crystal; symmetry; system; method; remark; result; experimental value
thortveitite-type manganese pyrovanadate; -; -; GAM; -; atomic volume 13.6 A^3/atom; volume 12.85 Å³/atom (diffraction)
SnGe2SiO8; Cmmm; -0.8% uniaxial strain along [010]; MACE-MPA-0 (machine-learned potential); -; atomic volume 9.9 A^3/atom; -
Au2Mg3Ni; P4/mmm; -; DFT-PBEsol; -; lowest zone-centre optic mode frequency (negative when imaginary) 61.98 cm⁻¹; -
Sr3NiSb2O9; P-3m1; -; DFT-r2SCAN; -; atomic volume 12.7 A^3/atom; -
I4LiMn; P2/m; -; rev-vdW-DF2; -; formation energy -0.91 eV/atom; -
Se4TeZr; C2/m; (100)-plane biaxial strain: +3%, cell clamped out of plane; r2SCAN+D3(BJ); -; electron effective mass m* 0.15 m_0; -
As5Ce; P21/m; -; DFT-HSE06; -; "electronic DOS in a window of about ±0.4 eV centered on the Fermi energy 0.154 states/eV per atom; degree of spin polarisation around EF 6.24 %; maximum atom-resolved spin moment 0.975 μ_B"; -
lithium hexafluorostannate; P321; -; MACE-MPA-0 (machine-learned potential); -; atomic volume 12.3 A^3/atom; -
AuIr3Y4; P4/mmm; uniaxially strained by +3% along [100]; TM; -; electronic DOS in a window of about ±0.2 eV centered on the Fermi energy 0.479 states/eV per atom; -
Co4NiVS8; R3m; +3% biaxial strain in the (0001) plane; MACE-MPA-0 (machine-learned potential); -; "strain energy 14.73 meV atom⁻¹; average of the two in-plane principal stresses (tension taken as positive) 5.217 GPa"; -
Al5Cr6Mn; Cmmm; -; MACE-MPA-0 (machine-learned potential); -; atomic volume 13.8 A^3/atom; -
Cu2NaS4V; P-42m; uniaxially strained by +1.2% along [110]; r2SCANh; -; calculated band gap Eg 1.79 eV; -
Mg4Mn3S6Se; R3m; -; SevenNet-0 (machine-learned potential); without LO-TO splitting; maximum zone-center phonon frequency (no LO-TO splitting) 332 cm⁻¹; -
AsAu2Cs4P; Amm2; -; PET-OMat-S+D3(BJ) (machine-learned potential); -; atomic volume 35.1 A^3/atom; -
Cd2Hg3S5; R3m; uniaxially strained by -1.2% along [1-100]; Stillinger-Weber (force field); -; "strain energy 0.943 meV atom⁻¹; uniaxial stress (tension positive) -1.001 GPa"; -
CaSn2; R-3m; -; SCAN; doubtful: it includes the strain energy of another functional's geometry; formation energy -0.53 eV/atom; -